Calculated properties

With PBE+D3, we obtain for As2 Ga3 N1 (space group #119) a volume of 18.9 Å³ per atom.

Calculations on Cu1 Ni2 Ru1 (space group #65) with DFT-PBE yield a density of states within about 0.2 eV of the Fermi level of 1.367 states/eV per atom and a mean Fermi velocity of 2.444 10⁵ m/s.

With PBE+D3, we obtain for rock-salt SrSe (space group Fm-3m) a volume of 30.6 Å³ per atom. As measured, it has a volume of 30.23 Å³/atom (diffraction).

Calculations on Co1 Ni2 Pt1 Si4 (space group #6) with PET-OMat-S (machine-learned potential) (remark: without LO-TO splitting) yield a highest zone-center phonon of 428 cm⁻¹.

With DFT-PBE, we obtain for Co1 Pt1 Ru1 Si6 (space group #156) (on the lattice of RuCoNiSi6) a density of states within about 0.2 eV of the Fermi level of 0.327 states/eV per atom.

Calculations on HfZrNb2O8 (space group Pm) with MACE-MPA-0 (machine-learned potential) yield a lowest optical phonon at the zone centre (negative if imaginary) of 79.47 cm⁻¹.

With AM05, we obtain for As4 Ba3 I4 P2 (space group #156) (remark: doubtful: it relaxed to a cell whose proportions differ from the given one's by over 8%) a volume of 35.1 Å³ per atom.

With PBE0, we obtain for Al2 La1 O6 Sc1 (space group #44) (at 3 GPa) a calculated smallest direct gap of 6.253 eV.

With SCAN, we obtain for C1 N1 Nb1 Ta1 (space group #156) (at 5 GPa) a volume of 10.6 Å³ per atom.

With DFT-PBE, we obtain for Hf1 S4 Zr1 (space group #59) a density of 5.332 g/cm³, a mean distance to the nearest neighbour of 2.545 Å, a lattice constant a of 4.395 Å, a lattice constant b of 4.401 Å, a lattice constant c of 12.81 Å and a mean distance from the S site to its 2 nearest neighbours of 2.545 Å.

Calculations on bcc nickel with DFT-PBE yield a volume of 11.0 Å³ per atom. Experiment gives Ni (Fm-3m) a volume of 10.94 Å³/atom (diffraction).

Calculations on WMoS4 (space group R3m) with PBE+D3(BJ) yield a lattice constant a of 3.155 Å, a lattice constant c of 36.07 Å, a density of 6.539 g/cm³, a mean distance to the nearest neighbour of 2.403 Å, a shortest distance from S to its first shell of neighbours of 2.399 Å and a longest distance from S to its first shell of neighbours of 2.407 Å.

With PET-OMat-S (machine-learned potential), we obtain for La1 Ni2 Si3 (space group #191) an elastic constant C44 of 60.56 GPa.

With LDA (VWN), we obtain for O8 Pb1 Ru3 (space group #65) (-1.5% biaxial strain in the (001) plane) a density of states within about 0.4 eV of the Fermi level of 0.585 states/eV per atom.

Calculations on a 2D sheet of Ge2 Sb1 Sc1 Se5 (+3% biaxial strain in its plane) with DFT-PBEsol yield a calculated band gap of 0.63 eV.

Calculations on Cu2 Ga1 In1 O4 (space group #164) with DFT-PBEsol yield a shear modulus (Hill average) of 43.65 GPa, a Young's modulus (Hill average) of 119.1 GPa, an elastic constant C11 of 188.4 GPa, an elastic constant C12 of 86.46 GPa and an elastic constant C13 of 111.0 GPa.